Simulation summary

LDA run on monoclinic ordered Sc0.875Ga0.125N (C2/m, no. 12), C on the N site (site 2 of 4), substituted fraction x = 1/24 (remark: doubtful: it includes the strain energy of another functional's geometry) finished: ΔE_sub = 4.67 eV
MS2 run on orthorhombic MgCdZnS3 (Imm2, no. 44) (remark: doubtful: it includes the strain energy of another functional's geometry) finished: formation enthalpy = -0.98 eV/atom
HSE06 run on triclinic BaAsP2 (P-1, no. 2) finished: Hill shear modulus = 24.12 GPa, Hill Young's modulus E_H = 60.78 GPa, mixing enthalpy with respect to C2/m BaP3 and C2/m BaAs3 = 11.95 meV/atom, VRH Poisson's ratio = 0.260, aggregate compressional wave velocity V_P = 4.103 km/s, polycrystalline transverse sound velocity = 2.337 km/s
r²SCAN+D4 run on monoclinic Ga5Al7 (C2/m, no. 12), neutral Ga on the Al site (next to 7 Al and 5 Ga), 36-atom simulation cell, Al-rich chemical potentials finished: formation energy E_f = -0.08 eV
r²SCAN+D3(BJ)+SOC run on Ca2Pd6Sb (C2/m) finished: D(E) averaged from about 0.2 eV below to about 0.2 eV above E_F = 0.459 states/eV per atom
r²SCAN+rVV10 run on tetragonal K2MnI5 (100) surface (I4mm, no. 107), film thickness 4.2 Å finished: CBM depth below vacuum = 5.46 eV
HSE06 run on orthorhombic SnPtO4 (100) surface (Cmmm, no. 65), film thickness 16.3 Å finished: ionization energy = 8.07 eV
r2SCAN run on orthorhombic K2MgH3F (100) surface (Immm, no. 71), film thickness 9.9 Å finished: surface energy per unit area = 0.40 J m-2
HSE06 run on orthorhombic FeCoNi3 (Cmcm, no. 63) (remark: doubtful: it includes the strain energy of another functional's geometry) finished: formation enthalpy = -0.18 eV/atom
HSE06 run on tetragonal Ca9In4 (101) surface (I4/m, no. 87), film thickness 4.9 Å finished: vacuum work function = 2.64 eV
HSE06 run on monoclinic Y3Sc2GaN6 (Cm, no. 8), P on the N site (next to 2 Ga, 3 Sc and 1 Y), substituted fraction x = 1/18 finished: ΔE_sub = 0.30 eV
GAM run on 4Ha-TaSe2, two-dimensional crystal, layer count 1 finished: vacuum work function = 5.23 eV; vs measured: TaSe2 (P63/mmc): work function 5.5 eV (film, 4 layers, in-situ ultraviolet photoemission)
PBEsol run on rhombohedral BaReF6 (R-3m, no. 166) finished: net spin moment = 0.38 μB/atom
HSEsol run on orthorhombic P (Amm2, no. 38) finished: calculated width of the largest electronic gap close to E_F = 1.437 eV, calculated highest occupied to lowest unoccupied eigenvalue gap = 1.437 eV; vs measured: P (black phosphorus, Cmce): band gap 0.31 eV (300 K)
BEEF-vdW run on trigonal CaZnIn (P31m, no. 157), Ga on the Zn site, substituted fraction x = 1/9 (remark: doubtful: it includes the strain energy of another functional's geometry) finished: ΔE_sub = -0.23 eV
r2SCAN run on Fe5PtPd2Ni2 (P4mm), Pb substituting for Pd (site 1 of 2), 25% Pb finished: D(E) averaged from about 0.4 eV below to about 0.4 eV above E_F = 0.669 states/eV per atom, spin polarisation in the vicinity of the Fermi level = -56.20 %, total spin moment m_s of the cell = 34.61 μ_B, maximum site-projected spin moment = 3.233 μ_B